Calculated properties

- InAl4P5 (R3m), +1% biaxial strain in the (0001) plane, other dimensions held: BLYP+D3(BJ) strain-induced change in total energy 2.627 meV per atom, mean in-plane normal stress in the tension-positive convention 1.896 GPa
- AgAuAl2O4 (#164), 2:2 superlattice: PBEsol conduction-band effective mass 0.59 m_e
- Cd2Hg2Se3Te (P3m1): Stillinger-Weber (force field) compression modulus 49 GPa
- Ga2Sb2Te5Se (Cm): PET-OMat-S+D3(BJ) (machine-learned potential) lowest zone-center optical phonon frequency (negative if imaginary) 13.97 cm^-1
- ScAg3As2O8 (#12), uniaxial strain ε = +1% along [010]: HSE06 computed energy band gap 2.64 eV
- Y2GeBrCl (C2/m): HSE06+D3(BJ) hole effective mass (harmonic mean over directions) 0.539 m_e, energy of mixing ΔE_mix (reference states: Y2GeCl2 and Y2GeBr2, both in space group P-3m1) 1.520 meV per atom
- BaS (#194): PBEsol average volume per atom 31.1 Å^3/atom [observed: BaS (Fm-3m): volume 32.58 Å³/atom (diffraction)]
- PtAu2 (P-3m1): r2SCAN+SOC average volume per atom 16.6 Å^3/atom
- NbVAu2 (#123), +0.75% (110) biaxial strain: PET-OMat-S (machine-learned potential) average volume per atom 16.8 Å^3/atom
- Ba2ScSnO6 (#225): HSE06 computed energy band gap 0.00 eV
- SrIrNi (#74): PBEsol ΔEf -0.15 eV atom⁻¹
- Al5As2Sb3 (#160): HSE06 computed energy band gap 1.11 eV